Calculated properties

| Compound | Symmetry | System | Method | Remark | Result | observed |
|---|---|---|---|---|---|---|
| BiIn₂P | I4̄2d | - | r2SCAN+rVV10 | without scattering by electrons | lattice thermal conductivity along a at 300 K by the Boltzmann equation in r2SCAN 5.59 W/(m K); lattice thermal conductivity along b at 300 K by the Boltzmann equation in r2SCAN 5.59 W/(m K); lattice thermal conductivity along c at 300 K by the Boltzmann equation in r2SCAN 4.82 W/(m K); mean lattice thermal conductivity with one isotope of each element at 300 K by the Boltzmann equation in r2SCAN 5.33 W/(m K); lattice thermal conductivity in its best direction at 300 K by the Boltzmann equation in r2SCAN 5.59 W/(m K) | - |
| Ga₂Ag₂Te₃Se | C2 | (001)-oriented surface | r²SCAN | - | surface energy 0.32 J/m2 | - |
| TiCr2AlC2 | P63/mmc | - | r²SCAN | - | volume 11.1 Å³/atom | - |
| Y4PtZn | F-43m | - | r²SCAN | - | bulk modulus 62 GPa | - |
| TaTi₃N₂ | Cmcm | - | r2SCAN, for the best-conducting or the mean polarisation | above a zero of ε1 at 1.48 eV that is too damped to count | energy of the lowest plasmon for the best-conducting or the mean polarisation 14.94 eV | - |
| GaMo4Se8 | F-43m | - | r²SCAN | the magnetic order is undecided | largest atomic moment 0.20 μB; magnetisation 0.04 T; lead of parallel spins over the best other order 1 meV per magnetic atom | - |
| ZnInAsSe | Pmn21 | temperature: 900, bands: hse06, carriers: electrons, doping: 19 | r2SCAN's bands fitted to HSE06's (with spin-orbit coupling) | - | band gap of the bands used, in HSE06 with spin-orbit coupling 1.02 eV | - |
| PrNbO4 | C2/c | - | HSE | 4f moments left out | magnetic moment 0.00 μB/atom | - |
| WMn₃O₆ | R3̄ | temperature: 300 | Boltzmann equation in PET-OMat, on a structure that the potential relaxed and DFT didn't | without scattering by spins | lattice thermal conductivity along b at 300 K by the Boltzmann equation in a learned potential 2.00 W/(m K); lattice thermal conductivity along c at 300 K by the Boltzmann equation in a learned potential 1.88 W/(m K) | - |
| HgGe2Sb2 | R-3m | - | r2SCAN+rVV10 | - | formation energy 0.16 eV/atom | - |
| PrZn2P2 | P-3m1 | (10-12) surface | r²SCAN | - | work function 3.88 eV | - |
| Fe₇V₆ | R3̄m | - | r²SCAN | - | width of the hyperbolic range of photon energy 0.00 eV; chroma C* 3; lightness L* 83; redness a* 0.00; yellowness b* 3; least plasma energy over polarisations 2.27 eV | - |
| YMoN3 | C2/c | - | r2SCAN+rVV10 | - | magnetic moment 0.00 μB/atom | - |
| wurtzite-derived Mg₂SbN₃ | Cmc2₁ | - | HSE | - | theoretical band gap 2.73 eV | - |
| TiHoGe | P4/nmm | - | r²SCAN | - | volume 20.7 Å³/atom | volume = 20.34 Å³/atom (diffraction) |
| V2O3F | Cmcm | - | r2SCAN+U | - | magnetic moment 0.50 μB/atom | - |
| Re3N | P-6m2 | gap: HSE06, wavelength: 365, period: 100, width: 30, height: 200 | Meep, on r2SCAN+rVV10 | a lower bound | wire-grid extinction ratio at 365 nm 66.5 dB | - |
| Sc₅Se₅S | C2/m | - | r²SCAN | - | bulk modulus 77 GPa | - |
| Ta₂C | Pbcn | - | r²SCAN | - | formation energy -0.65 eV/atom | Ta2C (P-3m1): formation enthalpy = -47.2 kcal/mol (298 K) |
| BaSrMgP2 | Cmc21 | - | HSE | - | theoretical least direct gap 2.01 eV | - |
| inverse trirutile WCr₂O₆ | - | - | r2SCAN+U+rVV10 | without LO-TO splitting | highest zone-center phonon 867 cm-1 | - |
| Al₂Mg₃N₄ | C2/c | - | Boltzmann equation in the hybrid HSE06 | - | share of the lattice thermal conductivity that is tunnelling between modes at 300 K by the Boltzmann equation in HSE06 10.63 %; ratio of the best direction's lattice thermal conductivity to the worst's at 300 K by the Boltzmann equation in HSE06 1.42; lattice thermal conductivity in its worst direction at 300 K by the Boltzmann equation in HSE06 7.49 W/(m K); mean width of the phonons, as a share of their frequency, at 300 K by the Boltzmann equation in HSE06 1.99 %; mean lattice thermal conductivity in HSE06 at 300 K 8.9 W/(m K) | - |
| Ga₂GeS | I4̄2d | - | the study of doping limits (r2SCAN, against HSE06's band edges) | - | p-type doping limit above the valence-band top 0.21 eV; n-type doping limit below the conduction-band bottom 0.29 eV | - |
| NiMg₃O₄ | Pm3̄m | - | r2SCAN+U with independent particles and r2SCAN+U's gap, at 589 nm | - | birefringence at 589 nm, if that lies below the direct gap 0.000; refractive index at 589 nm, if that lies below the direct gap 1.94 | - |